Calculated properties

crystal & space group & case & experiment & theory & remark & result \\
\hline
2H-WSSe & P63mc & - & WSSe (P3m1): optical gap 1.89 eV (film, 1 layer, 4 K, reflectance contrast and photoluminescence) & GW (G0W0 from LDA) & doubtful & computed energy band gap 1.13 eV \\
Eu2Ni12Ga5 & R-3m & - & - & PBE+U & - & lattice parameter a 8.582 Å; unit-cell parameter c 12.46 Å \\
TiAl2 & Cmmm & - & volume 16.09 Å³/atom (diffraction) & r2SCAN meta-GGA & - & cell volume per atom 15.7 A^3/atom \\
LiZrZn2 & Fm-3m & P = 2 GPa & - & PET-MAD-S 1.6 (machine-learned potential) & - & cell volume per atom 15.9 A^3/atom \\
zinc-blende AlP & - & - & zone-centre TO phonon 54.6 meV (300 K) & RPBE+D4 & without LO-TO splitting & highest phonon wavenumber at q = 0 (without LO–TO splitting) 453 cm-1 \\
ordered ZnS0.75Te0.25 & Cm & P = 8 GPa & - & HSE06@PBE & - & computed smallest direct gap 1.999 eV \\
HgS & P63mc & P = 12 GPa & HgS (phase not stated) at ambient pressure: density 8.09 g/cm³ & DFT (PBEsol) & - & lattice parameter a 3.962 Å; unit-cell parameter c 13.04 Å; theoretical density 8.718 g/cm³; average nearest-neighbor distance 2.429 Å; ⟨d⟩ from the Hg site to its 4 NNs 2.432 Å \\
TaO2 & Fm-3m & P = 6 GPa & - & DFT (PBEsol) & - & density of states within about 0.2 eV of the Fermi energy 1.329 states/eV per atom; Fermi-surface average of vF 1.955 10⁵ m/s \\
WTaSi4 & Cmmm & - & - & DFT (PBE) & - & density of states within about 0.2 eV of the Fermi energy 0.238 states/eV per atom \\
ZnC2S4 & P21/c & -1.5% uniaxial strain along [001], other dimensions held & - & rev-vdW-DF2 & - & density of states within about 0.4 eV of the Fermi energy 0.272 states/eV per atom; strain energy 0.862 meV/atom; uniaxial stress (+ tensile, − compressive) -0.625 GPa \\
cubic CsPbF3 & - & uniaxial strain ∥ [001]: +1.5% & - & HSE06 hybrid DFT & - & computed energy band gap 3.70 eV \\
Fe4Co3Pt & P4/mmm & - & - & DFT (PBE) & - & ΔEf -0.05 eV atom⁻¹ \\
Fe3Co4 & R-3m & - & - & SevenNet-0 (machine-learned potential) & without LO-TO splitting & highest phonon wavenumber at q = 0 (without LO–TO splitting) 294 cm-1 \\
HfGe2Si3N8 & Pm & - & - & HSE06@PBE & - & computed energy band gap 4.02 eV \\
MoReTe4 & P-3m1 & - & - & PBE+D3(BJ) & - & cell volume per atom 24.0 A^3/atom \\
altaite (PbTe) & - & P = 6 GPa & PbTe (Fm-3m) at ambient pressure: volume 33.73 Å³/atom (diffraction) & r2SCAN meta-GGA & - & cell volume per atom 31.1 A^3/atom \\